First-principles data

crystal, space group, case, measured, functional, cell volume per atom [A^3/atom]
alpha-manganese sulfate, -, no spin, MnSO4 (Cmcm): volume 12.09 Å³/atom (diffraction), r2SCAN, 10.0
monoclinic ordered In0.75Al0.25N, Pm, -1.5% biaxial strain in the (001) plane, -, r2SCAN, 13.9
SrFe2P4O14, P-1, no spin, "SrFe2P4O14 (P-1): volume 12.15 Å³/atom (298 K, diffraction)", PBE, 11.8
monoclinic Ca2TeO5, C2/c, -, -, PBEsol, 12.8
trigonal ordered Mg0.25Zn0.75O, P3m1, -2.4% biaxial strain in the (0001) plane, -, PET-OMAD-S+D3(BJ) (machine-learned potential), 11.3
trigonal AuAg2In, P3m1, -, -, PBE, 19.4
trigonal Sc2AlN3, P-3m1, P-3m1 order with 33% unlike pairs, -, MACE-MPA-0 (machine-learned potential), 10.5
cubic ZrTaF6, Fm-3m, -, -, LDA, 17.1
monoclinic Pb5CdTe6, C2/m, +1.5% uniaxial strain along [010], -, GFN1-xTB (tight binding), 30.2
rhombohedral GaAl6As5Sb2, R3m, -, -, GFN1-xTB (tight binding), 23.1
orthorhombic InGaPSb, Pmm2, +1.2% biaxial strain in the (100) plane, -, PBEsol, 27.3
Sc2TaNbO8, P1, -, -, MACE-MPA-0 (machine-learned potential), 12.1